{"formula": "Hf5ZrN6", "sg": "C2/m", "xc": "PBEsol", "D(E) averaged from about 0.4 eV below to about 0.4 eV above EF [states/eV per atom]": 0.290}
{"formula": "Li2Sb2SeS3", "sg": "P1", "xc": "PET-OMat-S (machine-learned potential)", "cell volume per atom [Å^3/atom]": 22.6}
{"formula": "chalcopyrite CuInSe2", "sg": "I-42d", "case": "(110) slab, 12.2-Å-thick slab", "xc": "PBE+D3(BJ)", "VBM depth below vacuum [eV]": 4.94, "expt.": "CuInSe2 (I-42d): ionisation energy = 5.65 eV (single crystal, (011) face, photoelectron spectroscopy)"}
{"formula": "Y2ScAlN4", "sg": "R3m", "case": "(11-20) slab, 4.9-Å-thick slab", "xc": "LDA", "VBM depth below vacuum [eV]": 3.22}